{"compound": "B1 yttrium nitride", "method": "PBE0", "atomic volume [A^3/atom]": 14.6, "measured": "volume = 14.50 Å³/atom (diffraction)"}
{"compound": "AuGeY", "space_group": "No. 186", "method": "RPBE", "atomic volume [A^3/atom]": 21.8, "measured": "volume = 20.52 Å³/atom (diffraction)"}
{"compound": "α-BiB3O6", "space_group": "C2", "method": "optB88-vdW", "atomic volume [A^3/atom]": 11.3, "measured": "volume = 11.13 Å³/atom (diffraction)"}
{"compound": "layered perovskite lanthanum dititanate", "space_group": "No. 4", "method": "BEEF-vdW", "heat of formation [eV per atom]": -3.37}
{"compound": "ICl (iodine monochloride)", "space_group": "No. 14", "method": "LDA", "unit-cell parameter a [Å]": 11.216, "lattice parameter b [Å]": 4.174, "c lattice constant [Å]": 11.593, "∠(a, c) [deg]": 118.15}
{"compound": "anglesite (PbSO4)", "space_group": "Pnma", "method": "optB86b-vdW", "computed electronic band gap [eV]": 4.14}
{"compound": "Cu₂S₄SnTl₂", "space_group": "No. 72", "system": "geometry optimized with r2SCAN", "method": "r²SCANh", "computed electronic band gap [eV]": 1.00, "measured": "band gap = 1.4 eV (powder)"}
{"compound": "xenotime yttrium phosphate", "space_group": "No. 141", "method": "HSEsol", "remark": "without LO-TO splitting", "highest-frequency Γ mode without LO–TO splitting [cm⁻¹]": 1090, "measured": "highest zone-centre phonon = 1058 cm⁻¹ (Raman)"}